PBEsol+DMFT gives ordered MnSe0.125Te0.875 in P3m1 (remark: not the ground state) a calculated band gap of 2.17 eV.
PET-OMat-S (machine-learned potential) predicts that ordered AlAs0.4P0.6 in R3m has a shear modulus (Hill average) of 43.69 GPa, a Young's modulus (Hill average) of 109.9 GPa, an elastic constant C11 of 141.5 GPa, an elastic constant C12 of 46.95 GPa, an elastic constant C13 of 37.60 GPa and an elastic constant C33 of 152.5 GPa.
DFT (LDA) predicts that Ti3InZn2 in P4/mmm has a formation energy of -0.24 eV/atom.
DFT-r2SCAN gives In2GaSb3 in P3m1 a lattice constant a of 4.542 Å, a lattice constant c of 22.26 Å, a density of 5.550 g/cm³ and a mean distance to the nearest neighbour of 2.748 Å.
DFT-r2SCAN gives orthorhombic lanthanum scandium oxide ([010] axis strained by +2.4%, remaining dimensions unchanged) a mean distance to the nearest neighbour of 2.171 Å, a shortest distance from Sc to its first shell of neighbours of 2.102 Å and a longest distance from Sc to its first shell of neighbours of 2.155 Å.
When GaSbO4 (tetragonal, P42/mnm) is measured, the density is 6.57 g/cm³ (powder, from lattice parameters, X-ray density). DFT-r2SCAN predicts that GaSbO4 in F-43m has a density of 2.855 g/cm³, a mean distance to the nearest neighbour of 1.808 Å, a lattice constant a of 8.408 Å and a mean distance from the Sb site to its 4 nearest neighbours of 1.840 Å.
MACE-MPA-0 (machine-learned potential) predicts that V2W3 in R-3m has a bulk modulus of 304 GPa.
Experiment gives unstrained AgInSe2 (I-42d) a highest zone-centre phonon of 219 cm⁻¹ (single crystal, polarised far-infrared reflectivity at room temperature). DFT-HSE06 gives chalcopyrite AISe in I-42d (+1.5% (110) biaxial strain, out-of-plane dimension fixed) (remark: without LO-TO splitting) a highest zone-center phonon frequency of 200 cm-1.
DFT-PBEsol gives Cs2TlGaSe6 in Cm a volume of 32.2 Å³/atom.
HSEsol+SOC predicts that In2S (diindium sulfide) in P-3m1 has a calculated band gap of 0.00 eV.
DFT-r2SCAN predicts that Sn2OH2 in C2/m (remark: doubtful: it includes the strain energy of another functional's geometry) has a formation energy of -0.29 eV/atom.
DFT-PBEsol gives PbS2 (lead disulfide) in Pnnm (remark: without LO-TO splitting) a highest zone-center phonon frequency of 485 cm-1.